{"compound": "ZnKP", "space_group": "P6_3/mmc", "system": "+1% biaxial strain in the (0001) plane", "method": "revPBE", "remark": "without LO-TO splitting", "highest Γ-point phonon frequency [cm-1]": 279}
{"compound": "PbAg2", "space_group": "Fm-3m", "method": "EAM (force field)", "volume per atom [Å3/atom]": 25.4}
{"compound": "zinc-blende Si0.5Ge0.5", "space_group": "F-43m", "method": "HSEsol", "calculated Eg (direct) [eV]": 2.426}
{"compound": "Sn2PbBaO6", "space_group": "I4mm", "system": "on the lattice of BaPbTi2O6", "method": "DFT-PBEsol", "average nearest-neighbor distance ⟨dNN⟩ [angstrom]": 2.120, "mean distance between the tin site and the 5 closest atoms [angstrom]": 1.979}
{"compound": "Ga2Fe3Mn3", "space_group": "Amm2", "method": "SevenNet-0 (machine-learned potential)", "Voigt–Reuss–Hill shear modulus [GPa]": 35.86, "VRH Young's modulus [GPa]": 95.48}
{"compound": "2H-WSSe", "system": "at 1 GPa", "method": "vdW-DF-C09", "volume per atom [Å3/atom]": 18.4}
{"compound": "ordered In0.75Ga0.25P", "space_group": "P-43m", "method": "DFT-PBEsol", "volume per atom [Å3/atom]": 24.0}
{"compound": "CoCdO2", "space_group": "R-3m", "method": "DFT-PBEsol", "volume per atom [Å3/atom]": 10.9}
{"compound": "ordered Mg0.5Zn0.5O", "space_group": "R-3m", "system": "-1.2% uniaxial strain along [0001]", "method": "DFT (LDA)", "calculated Eg (direct) [eV]": 2.766, "measured": "Mg0.5Zn0.5O (alloy, P63mc): band gap 4.5 eV (film)"}
{"compound": "Ru2Y2GeSi", "space_group": "Pmn2_1", "system": "+1% uniaxial strain along [100]", "method": "DFT-PBE", "volume per atom [Å3/atom]": 18.5}
{"compound": "B4Si", "space_group": "R-3m", "method": "DFT (r2SCAN)", "crystallographic density Dx [g cm⁻³]": 2.548, "average nearest-neighbor distance ⟨dNN⟩ [angstrom]": 1.840, "lattice parameter along the a axis [angstrom]": 6.217, "c [angstrom]": 12.50, "mean first-shell distance at the Si site [angstrom]": 2.074, "measured": "density 2.44 g/cm³ (rhombohedral, pycnometric), a = 6.35, c = 12.69 Å (rhombohedral, B4C type, hexagonal axes)"}
{"compound": "TiMg2GeO6", "space_group": "R3", "method": "hybrid DFT (HSE06)", "calculated Eg (direct) [eV]": 4.891}
{"compound": "ordered Sn1.5Si3.5C", "space_group": "P3m1", "system": "at 8 GPa", "method": "DFT-PBEsol", "average DOS within approximately ±0.4 eV of the Fermi level [states/eV per atom]": 0.253}
{"compound": "TiZrS2Se2", "system": "2D slab, +2% uniaxial strain in its plane, at right angles to a shortest lattice vector, other dimensions held", "method": "DFT-PBEsol", "E(ε) − E(0) [meV atom⁻¹]": 3.269, "uniaxial stress (tension positive) [N/m]": 1.429}
{"compound": "InPS2Te2", "space_group": "C2", "system": "-3% biaxial strain in the (001) plane", "method": "PBE+D3(BJ)", "E(ε) − E(0) [meV atom⁻¹]": 5.922, "⟨σ∥⟩ (tension positive) [GPa]": -1.116}
{"compound": "PbTaS2", "space_group": "P6_3/mmc", "system": "-0.8% biaxial strain in the (0001) plane", "method": "DFT-PBEsol", "remark": "doubtful", "average DOS within approximately ±0.2 eV of the Fermi level [states/eV per atom]": 0.370}
{"compound": "monoclinic AlNbO4", "space_group": "C2/m", "system": "+2.4% uniaxial strain along [100], other dimensions held", "method": "LAK", "E(ε) − E(0) [meV atom⁻¹]": 5.797, "uniaxial stress (tension positive) [GPa]": 6.683}
{"compound": "RhCuP", "space_group": "P-62m", "method": "DFT-PBE", "formation energy [eV per atom]": -0.23}
{"compound": "Mg2Si", "space_group": "Fm-3m", "method": "GW (G0W0@PBE)", "calculated Eg (direct) [eV]": 2.353, "measured": "smallest direct gap 2.17 eV"}
{"compound": "Ru3Cu", "space_group": "R-3m", "method": "SevenNet-l3i5 (machine-learned potential)", "volume per atom [Å3/atom]": 13.8}
{"compound": "Ta2O5", "space_group": "Pmm2", "system": "-1.5% uniaxial strain along [100], other dimensions held", "method": "DFT-PBE", "average nearest-neighbor distance ⟨dNN⟩ [angstrom]": 1.935, "minimum first-shell coordination distance d_min of O [angstrom]": 1.918, "longest O–X distance (X = first-shell neighbor) [angstrom]": 2.179}
{"compound": "YIn7N8", "space_group": "Cmmm", "system": "on the lattice of YSc7N8", "method": "DFT-PBEsol", "average nearest-neighbor distance ⟨dNN⟩ [angstrom]": 2.237, "mean distance between the indium site and the 6 closest atoms [angstrom]": 2.257}
{"compound": "ordered In0.2Al0.8P", "space_group": "R3m", "method": "DFT-PBE", "elastic modulus C13 [GPa]": 40.11, "elastic modulus C33 [GPa]": 153.9, "elastic modulus C44 [GPa]": 37.79, "ν_VRH": 0.265, "calculated Vickers hardness (empirical relation) [GPa]": 6.507, "longitudinal wave speed cL in a polycrystal [km/s]": 6.861}
{"compound": "AlGa2InO6", "space_group": "Cm", "system": "+0.8% biaxial strain in the (001) plane", "method": "DFT-PBE", "E(ε) − E(0) [meV atom⁻¹]": 1.379, "⟨σ∥⟩ (tension positive) [GPa]": 2.288}
{"compound": "Al2CuCo", "space_group": "P-6m2", "method": "PET-OMat-S (machine-learned potential)", "lowest zone-center optical phonon frequency (negative if imaginary) [cm-1]": 117.8}
{"compound": "Zn11FeHf3Tb", "space_group": "P4mm", "method": "DFT-PBE", "lattice parameter along the a axis [angstrom]": 4.090, "c [angstrom]": 16.27}
{"compound": "MoO3", "space_group": "Cmcm", "system": "-1.6% biaxial strain in the (010) plane", "method": "GLLB-SC", "calculated Eg (direct) [eV]": 2.053, "measured": "MoO3 (orthorhombic alpha-MoO3, Pnma): smallest direct gap 3.2 eV (nanostructure, diffuse reflectance spectroscopy)"}
{"compound": "L11 PtCo", "space_group": "R-3m", "method": "DFT-PBEsol", "Drude ħω_p (c-axis component) [eV]": 5.453, "directionally averaged resistivity–mean free path product [10⁻¹⁶ Ω m²]": 6.060, "bulk resistivity × MFP, basal plane [10⁻¹⁶ Ω m²]": 5.194, "ρλ figure of merit for c-axis transport [10⁻¹⁶ Ω m²]": 9.089}
{"compound": "Mn3TiO6", "space_group": "R3", "method": "DFT (r2SCAN)", "remark": "doubtful: it includes the strain energy of another functional's geometry", "formation energy [eV per atom]": -2.45}
{"compound": "Al2BiLaO6", "space_group": "P4_2/mcm", "system": "at 12 GPa", "method": "DFT (r2SCAN)", "harmonic average of the effective mass of holes over crystal directions [m_e]": 0.782}
{"compound": "In2CN", "space_group": "R-3m", "method": "PET-OMat-S (machine-learned potential)", "bulk elastic modulus [GPa]": 136}
{"compound": "Ga2In2SSe3", "system": "2D slab", "method": "DFT-PBE", "remark": "doubtful", "valence band maximum below the vacuum level [eV]": 6.13}